crystal  symmetry  case  method  remark  result  expt.
Hf2NbSnS8  P2/m  -2% uniaxial strain along [001]  r2SCAN+D3(BJ)  -  longest Nb–X distance (X = first-shell neighbor) 2.495 Å; mean transverse normal strain 0.458 %  -
CrFe5Pt  R3m  using the CrFe5Ni cell parameters  r²SCAN  doubtful  D(E) averaged from about 0.2 eV below to about 0.2 eV above EF 0.913 states/eV per atom; spin polarisation in the vicinity of the Fermi level -37.29 %; largest atomic spin magnetic moment 3.001 μ_B  -
Si2H2Cl4  P2_1/c  uniaxially strained by +1% along [001]  HSE06  doubtful  harmonic mean of the directional hole effective masses 7.169 m_e  -
Hf3ZrRu4  Fmmm  -  PET-OMAD-S (machine-learned potential)  -  transverse elastic wave velocity in the polycrystal 2.691 km s⁻¹; Debye temperature from elastic constants 350.6 K  -
ordered Ba0.25Sr0.75O2  Pmm2  -  evGW0@r2SCAN  -  calculated band gap 5.38 eV  -
Cr2GaN  R3m  -  PBEsol+DMFT  -  largest long-lived d-shell local moment in the paramagnetic state 2.136 μ_B; largest instantaneous d-shell moment m_inst 2.780 μ_B  -
α-Li3N  -  -1% (0001) biaxial strain  PBEsol  without LO-TO splitting  highest optical phonon frequency at Γ 675 cm-1  -
HfMoSi  P-62m  -  PET-OMat-S (machine-learned potential)  -  heat of formation -0.65 eV per atom  -
LaYScAlO6  R3  uniaxially strained by -1% along [11-20]  r²SCAN  doubtful  electron band mass 3.35 m_e  -
TiMoInC  P6_3mc  -  LDA  -  D(E) averaged from about 0.2 eV below to about 0.2 eV above EF 0.423 states/eV per atom  -
Na4TeO5  I4  -0.5% biaxial strain in the (110) plane  r²SCAN  -  strain energy Es 0.233 meV atom⁻¹; average of the two in-plane principal stresses (tension taken as positive) -0.599 GPa  -
Ba2Au2Sn  C2/c  -  HISS  -  D(E) averaged from about 0.2 eV below to about 0.2 eV above EF 0.164 states/eV per atom  -
P2S3  P2_1/m  -  HSE06+D3(BJ)  -  calculated band gap 0.30 eV  -
HfCr2C2  R-3m  -  r²SCAN  -  calculated band gap 0.00 eV  -
C7H6Cl4N2O2  Cc  at 4 GPa  PET-OMat-S+D3(BJ) (machine-learned potential)  -  atomic volume 11.0 Å3/atom  C7H6Cl4N2O2 (Cc) at ambient pressure: volume = 13.28 Å³/atom (295 K, diffraction)
CdSe  R3m  -  N12  -  calculated smallest direct gap 0.615 eV  CdSe (α, P63mc): band gap = 1.74 eV (298 K)